When Heusler HfCo2Ga (under uniaxial strain of -3% in the [111] direction) is calculated with DFT-r2SCAN, the net magnetization is 0.26 μB per atom. As measured, unstrained HfCo2Ga (Fm-3m) has a saturation moment per atom of 0.15 μB.
We ran AM05 on TiCu3In2 in P4/mmm and found that its net magnetization is 0.10 μB per atom.
When TaNiGa in F-43m (biaxially strained by -2% in the (001) plane) is calculated with DFT-r2SCAN, the lowest optical-branch frequency at the BZ center (negative for an imaginary mode) is 194.1 cm⁻¹.
When MoNi2Ga in P4/mmm (using the MoNi2Al cell parameters) is calculated with DFT (LDA), the density of states within about 0.2 eV of the Fermi energy is 0.829 states/eV per atom.
When CdZnSi2P4 in I-4 is calculated with r2SCAN+SOC, the volume is 20.1 Å³ per atom.
When Y2ZrP3 in I4/mmm (biaxially strained by -1% in the (001) plane) is calculated with N12, the volume is 19.4 Å³ per atom.
We ran PBEsol+SOC on MoGa in Cmcm and found that its density of states within about 0.2 eV of the Fermi energy is 0.831 states/eV per atom.
When CaC2N2Se2 in C2/c (under uniaxial strain of +1.2% in the [010] direction) is calculated with optPBE-vdW, the volume is 19.3 Å³ per atom.
We ran DFT-PBEsol on Sc2GeSe in C2/m and found that its density of states within about 0.4 eV of the Fermi energy is 0.289 states/eV per atom.
When Y6Al2CrN3 in C2/m is calculated with DFT-r2SCAN (remark: not the ground state), the density of states within about 0.4 eV of the Fermi energy is 0.513 states/eV per atom, the spin polarisation in the vicinity of the Fermi level is 4.18 % and the largest single-site spin moment (m_max) is 4.438 μB.
When MgCd2ZnTe4 in I-4 is calculated with DFT-r2SCAN, the electron effective mass m* is 0.13 m_e.
When PbSi5 in C2/m (biaxially strained by -1.2% in the (001) plane) is calculated with DFT-PBEsol, the volume is 22.4 Å³ per atom.
When HfSn2PtS8 in C2/m is calculated with BEEF-vdW (remark: doubtful), the harmonic average of the effective mass of holes over crystal directions is 1.108 m_e.
We ran PET-OMAD-S (machine-learned potential) on SnO2 in Fddd and found that its θD^el is 379.9 K. As measured, SnO2 (P42/mnm) has a Debye temperature of 555 K (single crystal, from elastic constants, from ultrasonic elastic constants).
We ran r2SCAN+D3(BJ) on SiBr3 in R-3 (at 4 GPa) and found that its volume is 26.9 Å³ per atom. Experiment gives SiBr3 (C2/m) at ambient pressure a volume of 33.76 Å³/atom (173 K, diffraction).
When wurtzite InAs in P63mc is calculated with BEEF-vdW, the volume is 30.3 Å³ per atom. Measurements on InAs (F-43m) find a volume of 27.79 Å³/atom (diffraction).